Computed values

Pb2TiSnO6 (space group P4/mmm) (on the lattice of Ba2TiSnO6) was studied in r2SCAN, where its avg. NN distance rNN equals 2.177 angstrom and its average Pb-site bond length (12 nearest neighbors) equals 2.876 angstrom. Within GLLB-SC, PbTiO3 (space group Amm2) (under biaxial strain of +2% in the (001) plane, other dimensions fixed) is found to have a theoretical lowest direct band-gap energy E_dir of 4.092 eV. Within rev-vdW-DF2, MgSnS2 (space group P4mm) (remark: without LO-TO splitting) is found to have a highest-frequency Γ mode without LO–TO splitting of 366 1/cm. As measured, Al2O3 (R-3c) has a volume of 8.47 Å³/atom (diffraction). Al2O3 (space group R3m) was studied in SevenNet-0 (machine-learned potential), where its mean atomic volume equals 9.3 Å³ per atom. Within mBJ, Mg3Y2As4 (space group P-43m) ((001) biaxial strain, ε = +0.75%) is found to have a theoretical E_gap of 1.83 eV. B2NP (space group P-6m2) (pressurized to 2 GPa) was studied in GFN1-xTB (tight binding), where its average electron effective mass equals 0.86 m0. ZnSiN2 (space group P-6m2) was studied in PBE (remark: doubtful: it includes the strain energy of another functional's geometry), where its formation energy equals 0.51 eV per atom. Ga3AlP2Sb2 (space group Pmm2) was studied in AM05 (remark: doubtful: it includes the strain energy of another functional's geometry), where its formation energy equals -0.22 eV per atom. AgCrS2 (space group R3m) (spins alternating (0001) planes) was studied in PBEsol, where its density equals 5.351 g/cm3 and its avg. NN distance rNN equals 2.372 angstrom. CdInAlO4 (space group R3m) was studied in SevenNet-0 (machine-learned potential), where its lowest ω_opt(Γ) (< 0 if imaginary) equals 66.53 1/cm. Within PBE, Sn3GeSi2N8 (space group Pm) (+1% biaxial strain in the (100) plane) is found to have an average electron effective mass of 0.22 m0. zinc-blende CuO was studied in LDA, where its C44 equals 36.59 GPa. Within HSE06, PbSc2B2O7 (space group R32) is found to have a theoretical E_gap of 5.56 eV. GaAl2BN4 (space group P3m1) was studied in rev-vdW-DF2, where its formation energy equals -0.44 eV per atom. Within PBEsol, NbAlC2 (space group P4/mmm) is found to have a Debye temperature (elastic) of 797.1 K. Within PBEsol, W3Nb2 (space group I4/mmm) is found to have a lowest ω_opt(Γ) (< 0 if imaginary) of 106.0 1/cm. PbRuO3 (space group Pm-3m) was studied in r2SCAN, where its net spin moment equals 0.42 μB/atom. anti-CdCl2-type Cs2O (pressurized to 6 GPa) was studied in PBEsol, where its directional harmonic mean hole mass ⟨1/mh*⟩⁻¹ equals 0.992 m0. Within PBEsol, half-Heusler MgCuSb (under biaxial strain of +1.5% in the (001) plane, other dimensions fixed) is found to have a lowest ω_opt(Γ) (< 0 if imaginary) of 154.9 1/cm. HfTi2VO8 (space group Cm) ((001) biaxial strain, ε = +1.5%) was studied in SevenNet-0+D3(BJ) (machine-learned potential), where its mean atomic volume equals 12.9 Å³ per atom. Tl6Sb5Bi (space group P-4m2) (-2% uniaxial strain along [100]) was studied in PBE, where its mean atomic volume equals 39.6 Å³ per atom. C14 TiZn2 (under biaxial strain of +3% in the (0001) plane, other dimensions fixed) was studied in PBEsol, where its elastic strain energy equals 21.04 meV atom⁻¹ and its average in-plane normal stress (+ tensile, − compressive) equals 7.693 GPa. In the lab, Co3O4 (spinel, Fd-3m) shows an ordered moment of 3.26 μB (for Co, 4.2 K, Co2+ on tetrahedral A sites). Co3O4 (space group Fd-3m) (at 3 GPa) was studied in mBJ, where its maximum site-projected spin moment equals 3.071 μ_B. Experiment gives InPS4 (I-4) a volume of 23.87 Å³/atom (diffraction). InPS4 (space group I-4) was studied in PBEsol, where its mean atomic volume equals 23.9 Å³ per atom.